MoTiS₅ (Pmn2₁, #31), P = 1 GPa / PET-MAD-S 1.6 (machine-learned potential) (remark: doubtful: it relaxed to a cell whose proportions differ from the given one's by over 8%) / volume 25 A^3/atom
ZrSiN₂O (Cc, #9) / SevenNet-l3i5 (machine-learned potential) / volume 16 A^3/atom
AlTa₃C₂ (P6₃/mmc, #194), +2.4% equibiaxial strain in (0001) / DFT (PBEsol) / volume 13 A^3/atom [experiment: unstrained AlTa3C2 (P63/mmc): volume 13.18 Å³/atom (293 K, diffraction)]
NiFeB (Fmmm, #69) / MACE-MPA-0 (machine-learned potential) / volume 9 A^3/atom
CuAgS (Cmcm, #63), [100] axis strained uniaxially by -2.4% / r2SCAN meta-GGA / volume 18 A^3/atom [experiment: unstrained CuAgS (Cmcm): volume 18.00 Å³/atom (diffraction)]
AlIn₃P₄ (P-4m2, #115) / PET-OMAD-S+D3(BJ) (machine-learned potential) / volume 23 A^3/atom
HgMgSe2 (P3m1) / PET-OMat-S (machine-learned potential) / volume 29 A^3/atom
AlN (P-6m2) / DFT-LDA / volume 9 A^3/atom [experiment: AlN (P63mc): volume 10.43 Å³/atom (diffraction)]